Computed values

According to evGW0@r2SCAN, Cs2KRbAu2P2 (Pm) has a calculated energy gap of 1.75 eV.

At the r²SCAN level, ferroelectric sodium nitrite shows a mean atomic volume of 12.8 Å³/atom. As measured, it has a volume of 13.92 Å³/atom (diffraction).

At the vdW-DF-cx level, bismuth selenoiodide (BiSeI) (P63mc) shows a m_e* of 0.72 m0.

According to PET-MAD-S 1.6 (machine-learned potential), Cd2MgSe2Te (P3m1) has a mean atomic volume of 30.3 Å³/atom.

According to HSE, LuPd2Ga2 (I4/mmm) (lattice parameters set to LuPd2Si2 values) has a calculated energy gap of 0.00 eV.

At the r2SCAN+D3(BJ)-ATM level, MgSc2ZrN4 (I-42m) shows an ε_s of 11.5.

At the vdW-DF-C09 level, Ba2LaRuO6 (P-1) (+1% isotropic strain within the (100) plane) (remark: not the ground state) shows a maximum spin magnetic moment on a single atom of 1.866 Bohr magnetons. Experimentally, unstrained Ba2LaRuO6 (P-1) has an ordered moment of 1.96 μB (powder, for Ru, neutron diffraction).

At the HSE level, YRuCu (Imma) shows a mean atomic volume of 17.1 Å³/atom.

According to HSE, Pd3AgCu2 (P4/mmm) has a calculated energy gap of 0.00 eV.

At the GGA-PBEsol level, Ga7P2As4Sb (R3m) (remark: without LO-TO splitting) shows a highest optical phonon frequency at Γ of 355 cm^-1.

At the HSEsol level, GaAlN2 (Pmmn) (at 2 GPa) shows a calculated direct band gap of 3.810 eV.

At the GGA-PBEsol level, Ti2NbMo3N6 (R3) shows a calculated energy gap of 0.00 eV.

At the r2SCAN+D3(BJ) level, Hf3Se2 (I4/mmm) shows a mean atomic volume of 21.0 Å³/atom.

At the r2SCAN+rVV10 level, Cs2SrPb2Se4 (C2/m) (-0.5% isotropic strain within the (001) plane) shows a mean atomic volume of 35.6 Å³/atom.

At the PET-OMat-S (machine-learned potential) level, Hg2PtCu3 (P-3m1) shows a G_H of 17.34 GPa, a Young's modulus (Voigt–Reuss–Hill average) of 49.68 GPa, an elastic stiffness c11 of 181.3 GPa, an elastic stiffness c12 of 108.4 GPa, an elastic stiffness c13 of 88.34 GPa and an elastic stiffness c33 of 176.6 GPa.

At the PET-OMat-S (machine-learned potential) level, ScB3N4 (P-4m2) shows a softest optical mode frequency at q = 0 (negative if unstable) of 122.7 cm^-1.

At the r2SCAN+D4 level, Sr2OBrI (C2/m) shows a formation enthalpy of -2.66 eV/atom.

According to r²SCAN, In2B3P4As (R3m) has a crystal density of 4.457 g/cc, an avg. NN distance r_NN of 2.138 Å, an a-axis length of 3.594 Å, a cell length c of 46.05 Å and an average distance from the In site to its 4 nearest neighbors of 2.441 Å.

According to HSE, CaAlLaAg (P4mm) has an elastic stiffness c44 of 29.80 GPa, a Poisson's ratio (Hill) of 0.265, a polycrystalline longitudinal sound velocity of 3.910 km/s, a polycrystalline transverse sound velocity of 2.210 km/s and a θ_D^el of 244.0 K.

At the r2SCAN-L level, Pt7Sn (Fm-3m) shows a mean atomic volume of 16.2 Å³/atom.

According to SCAN+rVV10, Hf3Te2 (I4/mmm) (+4.5% strain along [100], no Poisson relaxation) has a N(E) within ~0.2 eV of E_F of 0.493 states/eV per atom, a strain energy per atom of 20.91 meV atom⁻¹ and a uniaxial stress (tension positive) of 6.122 GPa.

According to GAM, WRu3Si4 (R3) (shear strain of +0.75% between the [11-20] and [1-100] directions) has a N(E) within ~0.2 eV of E_F of 0.534 states/eV per atom, a strain energy per atom of 0.356 meV atom⁻¹ and a shear stress component of 1.156 GPa.

According to GGA-PBEsol, Ga3NAs2 (P3m1) has a N(E) within ~0.2 eV of E_F of 0.103 states/eV per atom.

At the HSE level, NaMg4PAs2 (P4/mmm) shows a calculated energy gap of 1.35 eV.